Calculated properties

VClF2 in C2/c | r²SCAN+U | maximum spin polarization of the current over all directions 0.0 % | largest altermagnetic splitting between spin-up and spin-down bands 0.00 eV | mean altermagnetic band splitting 0.000 eV
LuHTe in P-6m2 | r²SCAN+rVV10 | formation energy -1.23 eV/atom
RbMn4As3 in P4/mmm | DFT-HSE06 | calculated smallest valence-to-conduction band separation at the same k-point 1.17 eV
CoFe5O8 in C2/m | r²SCAN+U | calculated band-gap energy 0.47 eV
Tl3AuSe2 in R-3c | r²SCAN+rVV10 | formation energy -0.28 eV/atom
LuHO in P4/nmm | DFT-HSE06 | formation energy -2.21 eV/atom
β-CuI in P-3m1 | vdW-DF-cx | net spin moment 0.00 Bohr magnetons per atom
RbHgAs in P63/mmc | HSEsol | formation energy -0.42 eV/atom
TlInS2 in R-3m | DFT-PBE | cell volume per atom 24.9 Å³ per atom; vs experiment: volume 23.39 Å³/atom (diffraction)
NdIrP in I41md | the Hubbard-I limit (on PBEsol, with multiplets scaled to measurement) | valence of the f ion in the Hubbard-I limit 3 | Hubbard-I excitation energy for fⁿ → fⁿ⁺¹ + valence-band hole 2.6 eV
Ba3SnN in P4/mmm | DFT-PBE | theoretical density 5.28 g/cc | energy relative to competing phases 45 meV atom⁻¹ | energy of cohesion 3.34 eV/atom | N(EF) 0.98 per eV per atom
MoReB in Fmmm | DFT-r2SCAN | bulk modulus B0 355 GPa
TlCrSe2 in R3m | DFT-r2SCAN | cell volume per atom 23.6 Å³ per atom
Li6BeSiH4 in I4/mmm | DFT-HSE06 | electronic band gap at the HSE06 level 0.00 eV
Mg2ScNbO6 in R3 | DFT-PBE | theoretical density 4.15 g/cc | energy relative to competing phases 18 meV atom⁻¹ | energy of cohesion 6.20 eV/atom
V2SBr4 in C2/c | r²SCAN+U+rVV10 | theoretical density 3.71 g/cc | energy relative to competing phases 86 meV atom⁻¹
Sr2OI2 in Ibam | r²SCAN+rVV10 | formation energy -2.43 eV/atom
ZrMnPO in P4/nmm | r²SCAN+rVV10 | cell volume per atom 13.2 Å³ per atom
Mn3ScO6 in P1 | r²SCAN+U+rVV10 | calculated band-gap energy 0.84 eV
Y3Ni7Be2 in R-3m | DFT-PBEsol | net spin moment 0.00 Bohr magnetons per atom
SrBe2N2 in I4/mcm | r²SCAN+rVV10 | formation energy -1.27 eV/atom
V2H in Ibam | DFT-r2SCAN | theoretical density 5.91 g/cc | energy relative to competing phases 22 meV atom⁻¹ | energy of cohesion 4.06 eV/atom | N(EF) 0.72 per eV per atom
CaPtSb in Pnma | DFT-r2SCAN | formation energy -1.09 eV/atom
BaAgSb2 in I4/mmm | DFT-r2SCAN | calculated band-gap energy 0.00 eV